DFT results

| compound | space group | functional | formation enthalpy [eV/atom] | experiment |
|---|---|---|---|---|
| chalcopyrite CuAlS2 | I-42d | DFT (r2SCAN) | -0.98 | - |
| Li2FeF5 | C2/c | r2SCAN+U | -2.91 | - |
| Ca₃BiP | No. 221 | r2SCAN+rVV10 | -1.14 | - |
| Mn₆Co₅Ge | No. 47 | DFT (r2SCAN) | -0.19 | - |
| kesterite Ag₂ZnGeS₄ | No. 82 | hybrid DFT (HSE06) | -0.50 | Ag2ZnGeS4 (phase not stated): formation enthalpy -448.9 kJ/mol (298.15 K, from equilibrium with GeS, Ge and ZnS, extrapolated from about 500 K, EMF of galvanic cells) |
| InAlO₃ | No. 161 | DFT (r2SCAN) | -2.52 | - |
| AlCrSbO₆ | No. 102 | DFT (r2SCAN) | -2.25 | - |
| CsCl-type ScPt | - | revTPSS | -1.16 | formation enthalpy -209.6 kJ/mol |
| LiCa2Ge2 | C2/m | DFT (r2SCAN) | -0.64 | - |
| Ti₂CoNi | No. 225 | DFT (r2SCAN) | -0.36 | - |
| PbCu₂TeS₂ | No. 36 | DFT (PBEsol) | -0.19 | - |
| LiCoCrO₄ | No. 74 | hybrid DFT (HSE06) | -1.79 | - |
| γ′-Fe4N | Pm-3m | DFT (r2SCAN) | -0.06 | formation enthalpy -2.5 kcal/mol, or -0.0217 eV/atom (298 K) |
| nickel(II) metavanadate | No. 2 | r2SCAN+U | -2.11 | - |
| CsLiCl2 | C2/c | DFT (r2SCAN) | -2.18 | - |
| half-Heusler YNiBi | - | DFT (PBEsol) | -0.73 | - |
| rock salt scandium monoarsenide | - | r2SCAN+rVV10 | -1.61 | formation enthalpy -268 kJ/mol (298 K, thermochemical tables) |
| KNaLaNbO5 | P4/nmm | DFT (r2SCAN) | -2.93 | - |
| ZrAgIn2 | P4/mmm | DFT (r2SCAN) | -0.32 | - |
| Ba₃P₆O₆N₈ | No. 147 | DFT (r2SCAN) | -1.80 | - |
| B2 nickel monoaluminide | No. 221 | DFT (r2SCAN) | -0.68 | formation enthalpy -28.3 kcal/mol (CsCl type, 298 K) |
| Y2ZrN3 | P-3m1 | DFT (r2SCAN) | -1.96 | - |
| Mn₃W(PO₄)₆ | No. 146 | r2SCAN+U | -2.23 | - |
| La₂NiGa | No. 38 | DFT (r2SCAN) | -0.42 | - |